Task: estimate the DFT-PBE result for hexagonal AlLuO3 (P6_3/mmc).
Answer: computed lowest direct band-gap energy E_dir 3.910 eV

Task: estimate the RPBE result for BTaC2 (P63mc).
Answer: E_f 0.46 eV/atom

Task: estimate the DFT-r2SCAN result for monoclinic Ti3NbO8 (P2/m) (ε_biax = +2% in the (010) plane).
Answer: cell length a 4.759 Å, lattice parameter b 2.936 Å, lattice constant c 9.523 Å, density ρ 4.550 g/cm3, mean nearest-neighbour distance 1.978 Å and distance from oxygen to the closest atom in its first coordination shell 1.939 Å

Q: What does PW91 give for rhombohedral ZnMg6O7 (R-3m)?
A: The V/N is 9.8 A^3/atom.

Q: What does DFT-PBE give for Ni2In3 (P-3m1)?
A: The cell length a is 4.432 Å, the lattice constant c is 5.371 Å, the density ρ is 8.391 g/cm3 and the mean nearest-neighbour distance is 2.661 Å.
Experiment gives Ni2In3 (P-3m1) a = 4.387, c = 5.295 Å (δ', D5_13).

Q: What does DFT-PBEsol give for orthorhombic NiBaSTe (Pmm2)?
A: The density ρ is 5.953 g/cm3, the mean nearest-neighbour distance is 2.613 Å, the lattice parameter b is 4.657 Å, the lattice constant c is 9.379 Å and the average distance from the Ni site to its first coordination shell is 2.426 Å.

Task: estimate the DFT-r2SCAN result for orthorhombic FeCd2PO6 (Cmc2_1).
Answer: largest local magnetic moment (spin contribution) 4.050 μB

Task: estimate the DFT-PBEsol result for rhombohedral WHf4C5 (R-3m) (ε_biax = +0.5% in the (0001) plane).
Answer: lattice strain perpendicular to the (0001) planes -0.309 %

Task: estimate the rev-vdW-DF2 result for rhombohedral Se (R-3).
Answer: V/N 25.9 A^3/atom
Experiment gives Se (R-3) a volume of 27.51 Å³/atom (diffraction).

Q: What does DFT-PBEsol give for orthorhombic Ti3SrCa2O9 (Amm2) (uniaxially strained by -4.5% along [100])?
A: The first-shell Ca bond distance (max.) is 2.960 Å and the avg. transverse strain εT is 2.030 %.

Q: What does DFT-r2SCAN give for orthorhombic Fe7Mn (Cmmm)?
A: The magnetic moment per atom is 2.21 μ_B/atom.

Q: What does RPBE give for cubic MnGa (Pm-3m) (remark: not the ground state)?
A: The largest local magnetic moment (spin contribution) is 3.450 μB.

Task: estimate the DFT-PBE result for orthorhombic TiBaO3 (Amm2) (ε_biax = -2.4% in the (100) plane).
Answer: computed lowest direct band-gap energy E_dir 2.464 eV
When unstrained TiBaO3 (tetragonal, P4mm) is measured, the smallest direct gap is 3.05 eV (single crystal, 298 K, from k^2 extrapolation, optical absorption edge).

Task: estimate the DFT (LDA) result for cubic BiPtY (F-43m) (uniaxially strained by +0.8% along [001]).
Answer: frequency of the lowest Γ-point optical mode (negative values denote imaginary frequencies) 123.7 cm⁻¹

Q: What does DFT-PBEsol give for trigonal TiSiC2 (P3m1) (uniaxially strained by -0.5% along [0001]) (remark: doubtful)?
A: The static dielectric constant is 23.2.

Task: estimate the GFN1-xTB (tight binding) result for BP (Fm-3m).
Answer: K0 167 GPa
As measured, BP (F-43m) has a bulk modulus of 173 GPa.

Q: What does DFT-PBEsol give for monoclinic SnSi5Ge6 (C2)?
A: The K0 is 75 GPa.

Task: estimate the DFT-PBE result for trigonal AlGa2NAs2 (P3m1) (remark: without LO-TO splitting).
Answer: highest Γ-point phonon frequency 535 cm⁻¹

Task: estimate the r2SCAN+rVV10 result for yellow TlI.
Answer: V/N 38.5 A^3/atom
In the lab, it shows a volume of 38.86 Å³/atom (diffraction).

Q: What does PBE+D3(BJ) give for ZrBr3 (P63/mcm)?
A: The V/N is 30.2 A^3/atom.

Task: estimate the DFT-PBEsol result for orthorhombic HgSnPb2Te4 (Imm2).
Answer: V/N 31.2 A^3/atom

Q: What does DFT (LDA) give for a sheet of HfZr2Se6?
A: The cell length a is 6.395 Å, the mean nearest-neighbour distance is 2.637 Å and the thickness excluding van der Waals radii is 3.132 Å.

Task: estimate the DFT-PBEsol result for a two-dimensional crystal of CoC2N2S2 (+1.5% in-plane uniaxial strain perpendicular to the shortest lattice vector).
Answer: magnetic moment per atom 0.14 μ_B/atom

Task: estimate the SevenNet-l3i5+D3(BJ) (machine-learned potential) result for BaSr2P2O8 (R-3m) (+4.5% biaxial strain in the (0001) plane).
Answer: energy relative to the unstrained structure 24.44 meV/atom and direction-averaged in-plane stress σip (positive for tension) 5.989 GPa

Q: What does DFT-PBE give for cubic PtCo2Fe (Fm-3m)?
A: The near-Fermi-level density of states (DOS, window half-width ≈ 0.2 eV) is 1.408 states/eV per atom, the avg. Fermi velocity vF is 2.370 10⁵ m/s, the near-EF spin polarization is -79.20 %, the largest local magnetic moment (spin contribution) is 2.817 μB, the direction-averaged Drude plasma frequency is 5.866 eV and the bulk resistivity × MFP, directional mean is 6.413 10⁻¹⁶ Ω m².

Task: estimate the MACE-MPA-0 (machine-learned potential) result for Pb3HfTi2O9 (P-3m1).
Answer: frequency of the lowest Γ-point optical mode (negative values denote imaginary frequencies) -118.8 cm⁻¹

Task: estimate the DFT-r2SCAN result for Fe2CoNi (R3m).
Answer: magnetic moment per atom 2.01 μ_B/atom

Task: estimate the DFT-PBEsol result for monoclinic ordered Mg0.25Zn0.75O (Cm) (ε_biax = -1.2% in the (100) plane).
Answer: frequency of the lowest Γ-point optical mode (negative values denote imaginary frequencies) 94.45 cm⁻¹

Task: estimate the DFT (LDA) result for Al2Ru (Fm-3m) (on the lattice of Al2Cu).
Answer: near-Fermi-level density of states (DOS, window half-width ≈ 0.2 eV) 0.375 states/eV per atom and avg. Fermi velocity vF 8.189 10⁵ m/s

Q: What does PBE+U give for monoclinic V4BaO8 (C2/m)?
A: The cell length a is 10.26 Å, the lattice parameter b is 6.082 Å, the lattice constant c is 7.262 Å and the β (conventional cell) is 118.6 degrees.

Q: What does DFT-PBEsol give for cubic NiAl2 (Fm-3m)?
A: The near-Fermi-level density of states (DOS, window half-width ≈ 0.2 eV) is 0.432 states/eV per atom, the avg. Fermi velocity vF is 8.932 10⁵ m/s, the G_Hill is 55.12 GPa, the polycrystalline Young's modulus (Hill) is 143.6 GPa, the elastic constant C11 is 198.0 GPa and the elastic constant C12 is 82.43 GPa.

Q: What does MS2 give for a two-dimensional crystal of BN (+2.25% in-plane biaxial strain)?
A: The ionization potential is 5.98 eV.